DFT results

TiMoN2 (P3m1), O substituting for N (site 2 of 4), 25% O; LDA; max. atomic spin moment ms 0.000 μ_B
rhombohedral K4BePAs (R3m), neutral antisite phosphorus on the beryllium sublattice (P_Be), 28-site supercell; PBE; max. atomic spin moment ms 0.165 μ_B
orthorhombic vanadium(III) oxychloride (Pmmn); r2SCAN; max. atomic spin moment ms 1.872 μ_B [expt.: ordered moment 1.3 μB (for V, roughly, at 2 K, by neutron diffraction, on a powder)]
hexagonal CsVBr3 (P6_3/mmc); PBEsol (remark: not the ground state); max. atomic spin moment ms 2.472 μ_B [expt.: ordered moment 1.8 μB (CsNiCl3 type, for V, extrapolated to 0 K, neutron diffraction)]